DFT results

| crystal | space group | method | remark | formation energy per atom [eV/atom] | measured |
|---|---|---|---|---|---|
| P-phase NaNbO3 | - | PBE0 | - | -2.60 | formation enthalpy = -1315.9 kJ/mol, or -2.7277 eV/atom (298 K) |
| MoO7SeZn2 | P2_1 | r2SCAN | - | -1.62 | - |
| BaO5Si2 | Pnma | PBE+D3 | - | -2.98 | formation enthalpy = -2553 kJ/mol (298 K, calorimetry) |
| HgPt | P4/mmm | AM05 | - | -0.02 | - |
| CuNb3O8 | P2_1/c | r2SCAN+rVV10 | - | -2.62 | - |
| hemimorphite (Zn4Si2O7(OH)2·H2O) | - | MS2 | - | -1.71 | formation enthalpy = -2.003 eV/atom (298.15 K, melt solution calorimetry) |
| rhombohedral perovskite CsGeI3 | - | optB86b-vdW | - | -0.87 | - |
| Mn3S12Sb4Sm2 | C2/m | LAK | - | -1.03 | - |
| GeP4Rb4S12 | C2/c | revPBE | it relaxed far from the starting structure | -0.67 | - |
| EuGe2-type Ge2Sr | - | PBE+D3 | - | -0.55 | - |
| GdC2 | I4/mmm | BLYP | - | -0.30 | formation enthalpy = -101.2 kJ/mol (298 K, solid-state galvanic cell) |
| cubic AsB | F-43m | PBE | - | -0.03 | - |
| Li2In2SiS6 | Cc | optB88-vdW | - | -0.95 | - |
| CsCuS3Zr | Cmcm | PBEsol | - | -1.34 | - |
| AlVTe2O8 | P21/c | revPBE+D3 | - | -1.74 | - |
| CrO2Pd | R-3m | RPBE | - | -1.26 | - |